* LaSbO4 (C2/c): LDA (remark: doubtful: it includes the strain energy of another functional's geometry) formation energy per atom -2.71 eV per atom
* AuBS2 (I-42d): RPA@r2SCAN formation energy per atom -0.21 eV per atom
* AgAuCuSbSe4 (P222): PET-MAD-S 1.6 (machine-learned potential) formation energy per atom 0.07 eV per atom
* Cs2AuBr (P4/mmm): BEEF-vdW volume per atom 45.0 Å³ per atom
* Ge2TiF8 (C2/m): vdW-DF3-opt1 (remark: doubtful: it includes the strain energy of another functional's geometry) formation energy per atom -2.82 eV per atom
* Be2CuAlTe4 (I-42m), at a pressure of 1.5 GPa: HSE06 calculated minimum direct band gap 2.434 eV
* ScInSe2 (Cm): PBEsol volume per atom 24.3 Å³ per atom
* Ni3PtN (Pm-3m): r2SCAN+rVV10 D(E) averaged from about 0.4 eV below to about 0.4 eV above E_F 1.246 states/eV per atom
* NaBaAs (F-43m): optB88-vdW volume per atom 35.1 Å³ per atom
* L12 Pt3Pd: HSE06 D(E) averaged from about 0.2 eV below to about 0.2 eV above E_F 1.133 states/eV per atom
* Nb3V2CN4 (P3m1): HSE06 D(E) averaged from about 0.2 eV below to about 0.2 eV above E_F 0.245 states/eV per atom
* AuIrSe2 (R-3m): LDA formation energy per atom 0.07 eV per atom
* Y3Au3Ag3Al2Ga (Imm2): r2SCAN+SOC D(E) averaged from about 0.4 eV below to about 0.4 eV above E_F 0.353 states/eV per atom
* YSH (P63/mmc), ε_biax = +2% in the (11-20) plane: PBEsol (remark: without LO-TO splitting) top zone-centre optical mode 1225 cm^-1
* tetradymite-type Sb2SeTe2 (R-3m): r2SCAN+rVV10 calculated energy band gap 0.15 eV [lab value: band gap 0.34 eV (296 K, optical transmission)]
* zinc-blende CdTe (F-43m), +3% shear strain between [001] and [110]: optB88-vdW strain energy 1.712 meV atom⁻¹, shearing stress (τ) 0.499 GPa